Simulation summary

1. BiCs2O4Sb (space group C2, #5): PBEsol atomic volume 24.2 Å^3/atom
2. Cs2PbSnI6 (cesium lead tin iodide) (space group P4/mmm, #123): MACE-MPA-0 (machine-learned potential) atomic volume 51.2 Å^3/atom
3. Mo3Ir3Ge2Si (space group P-6): PET-OMat-S (machine-learned potential) bulk modulus K 232 GPa
4. hexagonal InNi2 (space group P63/mmc, #194), under 4.5 GPa pressure: PET-OMat-S (machine-learned potential) atomic volume 13.6 Å^3/atom [experimental value: InNi2 (P63/mmc) at ambient pressure: volume 13.56 Å³/atom (diffraction)]
5. B1 FeO, initially R-3m: PBE average DOS within approximately ±0.2 eV of the Fermi level 0.635 states/eV per atom, average band velocity magnitude at EF 3.187 10⁵ m/s, degree of spin polarisation around EF -95.99 %, largest on-site spin moment 3.585 Bohr magnetons [experimental value: ordered moment 4.03 μB (for Fe, for the composition Fe₀.₉₉O, at 8 K, by neutron diffraction, on a powder)]
6. Ni4SiPd3 (space group Pm): PBEsol D_calc 9.962 g cm⁻³, average nearest-neighbor distance 2.406 Å, lattice constant a 4.653 Å, b-axis lattice constant 4.110 Å, c 5.106 Å, conventional-cell β 96.41 °
7. MoReTe4 (molybdenum rhenium telluride), two-dimensional (2D) nanosheet: PW91 WF 4.44 eV
8. InSbSeTe2, sheet, on the lattice of BiSbSeTe2: WC theoretical band gap 0.53 eV
9. BaZrPb2Se7 (space group Imma): PBEsol theoretical band gap 0.16 eV
10. Cr2PtO5 (space group Cmcm): r2SCAN theoretical Eg sampled on the k-grid (possibly larger than the full-zone gap, set to 0 when less than 0.1 eV) 0.24 eV
11. marcasite-type P2Ru, (100) plane strained biaxially by -1.5%: PBEsol theoretical Eg (direct) 0.968 eV
12. InGa2AlSe6 (indium gallium aluminum selenide) (space group Cm, #8): SevenNet-0 (machine-learned potential) (remark: doubtful: it relaxed to a cell whose proportions differ from the given one's by over 8%; without LO-TO splitting) maximum zone-center phonon frequency (no LO-TO splitting) 377 cm-1
13. AgIn (space group R-3m), +2% biaxial strain in the (0001) plane: LDA (remark: doubtful) average band velocity magnitude at EF 11.65 10⁵ m/s
14. Ti4CoNi3Si4 (titanium cobalt nickel silicide) (space group Pm, #6), (001) plane strained biaxially by +1%: PBE lattice constant a 6.215 Å, b-axis lattice constant 3.698 Å, c 6.962 Å, D_calc 5.592 g cm⁻³, average nearest-neighbor distance 2.404 Å, d_min(Si–first shell) 2.290 Å
15. monoclinic Ag3O4V: PBEsol atomic volume 14.0 Å^3/atom [experimental value: volume 14.58 Å³/atom (100 K, diffraction)]
16. Cr3Li2O8Se (space group R-3m, #166): revTPSS largest on-site spin moment 2.668 Bohr magnetons
17. Sn7ZnO8 (tin zinc oxide) (space group Pmm2, #25), (001) plane strained biaxially by -1.5%: PBE+D3(BJ) atomic volume 17.1 Å^3/atom
18. TaRuCN (space group P-6): vdW-DF2 average DOS within approximately ±0.4 eV of the Fermi level 0.594 states/eV per atom
19. MgAg2 (space group C2/m): PBE average DOS within approximately ±0.2 eV of the Fermi level 0.268 states/eV per atom
20. intermetallic Fe7Ir (space group P-6m2, #187), under 4 GPa pressure: LDA+SOC atomic volume 10.0 Å^3/atom
21. Mg6S4SeTe (space group P3m1, #156): PBEsol mh* (harmonic average over directions) 0.449 m_e
22. BiI3 (bismuth iodide), two-dimensional (2D) nanosheet: PET-OMat-S (machine-learned potential) softest optical mode frequency at q = 0 (negative if unstable) 24.99 cm-1
23. rock-salt PbTe, (001) plane strained biaxially by -1%: GW (G₀W₀@PBEsol) theoretical band gap 1.01 eV [experimental value: unstrained PbTe (Fm-3m): band gap 0.3 eV (298 K)]
24. Ge2InSbTe5 (space group P3m1, #156): rSCAN (remark: doubtful: it includes the strain energy of another functional's geometry) E_form -0.13 eV atom⁻¹